First-principles data

AsO2 (space group Pnma, orthorhombic) by HSE06 → calculated minimum direct band gap 5.76 eV
Pt5Ni2Si (space group Pbam, orthorhombic) by r²SCAN → atomic volume 13.9 Å^3/atom
Au2GeSe2S (space group Cmc21, orthorhombic), (110) slab by r2SCAN+rVV10 (remark: perhaps lowered by a distortion) → surface formation energy 0.33 J m⁻²
NiCoY (space group Imma, orthorhombic) by r²SCAN → average vacancy-set energy 1.18 eV
AlFe6Ge (space group P4/mmm, tetragonal) by r²SCAN → rigidity modulus 67 GPa, Young's modulus 176 GPa
Ruddlesden-Popper Zn2K3F7, (001) slab by HSE06, as a correction to r2SCAN+rVV10 → ionization energy (HSE06) 6.94 eV, hybrid-functional (HSE06) electron affinity at the most stable facet 0.26 eV
h-RuScSi, (0001) slab by r²SCAN → surface formation energy 2.28 J m⁻²
RhAsSe (space group P213, cubic) by r²SCAN → high-frequency dielectric constant ε∞ (r2SCAN) 18.54
Al4SbAs3 (space group P-43m), (110) surface by band alignment in G0W0 (on r2SCAN's bands) → ionization energy (G0W0) 6.13 eV, depth of the G0W0 conduction band minimum below the vacuum level at the most stable surface 4.43 eV
BaTeO3 (space group P21/m, monoclinic) by HSE06 → calculated minimum direct band gap 3.90 eV [observed: smallest direct gap 3.8 eV (powder, diffuse reflectance)]
C15 Ir2Ca (space group Fd-3m, cubic), (331) slab by r²SCAN → workfunction 3.43 eV
ordered MgTe0.5S0.5 (space group I-42d, tetragonal) by the study of doping limits (r2SCAN+rVV10, against HSE06's band edges) → n-type doping limit below the conduction band minimum -0.33 eV, p-type doping limit above the VBM 0.33 eV
ZrGeO4 (space group I41/amd) by HSE06 → E_f -2.65 eV atom⁻¹
CaAg2Ga (space group Pnma) by r²SCAN → bulk modulus B0 65 GPa
α-NaFeO2-type BiKS2, (10-14) slab by r2SCAN+rVV10 → ionization energy 4.76 eV
ZnNiSc4 (space group F-43m, cubic) by r²SCAN → magnetic moment 0.00 μ_B/atom
Al5As3Se3 (space group Pmm2), (110) surface by r²SCAN → surface formation energy 0.86 J m⁻²
ordered GeSe0.75S0.25 (space group P-1, triclinic) by r2SCAN+rVV10 → magnetic moment 0.00 μ_B/atom
NbHoGe (space group P4/nmm, tetragonal) by r²SCAN → E_f -0.76 eV atom⁻¹
cobalt blue (Al2CoO4), (100) slab, atoms: relaxed in HSE06 by r2SCAN+rVV10 → semilocal IP 4.73 eV, electron affinity Eea calculated with a semilocal XC functional 2.46 eV
GaZnPS (space group R3m, rhombohedral) by derived from a search for surface states (r2SCAN) → fraction of the bulk semilocal band gap retained at the surface 92 %
D03-ordered AlFe3, (110) slab by r²SCAN → surface formation energy 2.10 J m⁻²
In2LaSe4 (space group R-3m, rhombohedral) by rev-vdW-DF2 → magnetic moment 0.00 μ_B/atom
MnCo5Ga4 (space group R-3m), (01-12) surface by r²SCAN → surface formation energy 2.29 J m⁻²